First-principles data

| Compound | Space group | System | Functional | Remark | Result | experimental value |
|---|---|---|---|---|---|---|
| Mg5 Y1 | P4/mmm | - | PBEsol | - | density of states within about 0.2 eV of the Fermi level 0.610 states/eV per atom; Drude plasma energy (mean over directions) 4.804 eV; Drude plasma energy (in the basal plane) 5.213 eV; Drude plasma energy (along c) 3.858 eV; resistivity times mean free path, ρλ (mean over directions) 13.13 10⁻¹⁶ Ω m²; resistivity times mean free path, ρλ (in the basal plane) 11.37 10⁻¹⁶ Ω m² | - |
| Fr1 Lu1 Se2 | R$\bar{3}$m | +0.8% equibiaxial strain in (10$\bar{1}$0) | SCAN+rVV10 | - | volume 31.7 Å³/atom | - |
| Ag1 In2 Ni1 Pd1 | P3m1 | - | PBEsol+DMFT | - | calculated band gap 0.00 eV | - |
| Mo2 Si6 Zr1 | C222 | - | r2SCAN | - | lattice constant a 4.827 Å; lattice constant b 8.180 Å; lattice constant c 6.531 Å; density 5.816 g/cm³; mean distance to the nearest neighbour 2.553 Å | - |
| Hf1 O5 Te1 Ti1 Zr1 | P1 | - | DD-RSH-CAM | - | calculated band gap 3.27 eV | - |
| hexagonal Ga2S3 | P61 | +2% biaxial strain in the (11-20) plane, other dimensions held | MS-B86bl | - | calculated band gap 2.20 eV | unstrained Ga2S3 (α): band gap = 3.42 eV (77 K, transmission and reflectivity) |
| Br4 Ca1 Tl2 | C2/m | - | r2SCAN | - | mean electron effective mass 0.54 m_e | - |
| Ba1 Mg1 Sr1 | F$\bar{4}$3m | - | PBEsol | - | volume 49.6 Å³/atom | - |
| Ba4Pd4Te3Se | Imm2 | - | r2SCAN | - | lattice constant a 4.679 Å; lattice constant b 18.02 Å; lattice constant c 8.109 Å; density 6.978 g/cm³; mean distance to the nearest neighbour 2.932 Å; shortest distance from Te to its first shell of neighbours 2.703 Å | - |
| ordered In$_{0.5}$Al$_{0.5}$S$_{0.5}$Se$_{0.5}$ | Pm | - | r2SCAN+D3(BJ) | - | calculated band gap 1.58 eV | - |
| In3Al2AsSb4 | R3m | -1.5% biaxial strain in the (0001) plane | PBEsol | without LO-TO splitting | highest zone-center phonon frequency 349 cm-1 | - |
| CdO | Fm-3m | -2.4% uniaxial strain along [001] | r2SCAN | - | volume 12.9 Å³/atom | unstrained CdO (Fm-3m): volume = 12.95 Å³/atom (diffraction) |
| Pt1 Te5 | Cmmm | at 3 GPa | rVV10 | - | density of states within about 0.2 eV of the Fermi level 0.373 states/eV per atom | - |
| Ge1 Li2 Pb1 Te4 | I$\bar{4}$2m | - | mBJ | - | mean electron effective mass 1.05 m_e | - |
| Fe2 Ga2 La1 | I4/mmm | - | r2SCAN+rVV10 | - | formation energy -0.24 eV/atom | - |
| Hg5 Mn1 Se2 Te4 | P3m1 | - | MACE-MPA-0 (machine-learned potential) | not the ground state | formation energy -0.19 eV/atom | - |